DFT results

With PBE+D3, we obtain for CdI2-type silicon disulfide a theoretical bandgap of 1.34 eV. In the lab, MoSSe (P3m1) shows a band gap of 1.96 eV (film, 1 layer, 13 K, scanning tunnelling spectroscopy). Calculations on MoSSe [P3m1, #156] with HSE06@PBE yield a theoretical bandgap of 0.97 eV. With GLLB-SC, we obtain for Ba4InNbO8 [C2/m, #12] (under an applied pressure of 3 GPa) a theoretical bandgap of 4.25 eV. With LDA, we obtain for CoRhAl2 [P4/mmm, #123] a theoretical bandgap of 0.00 eV.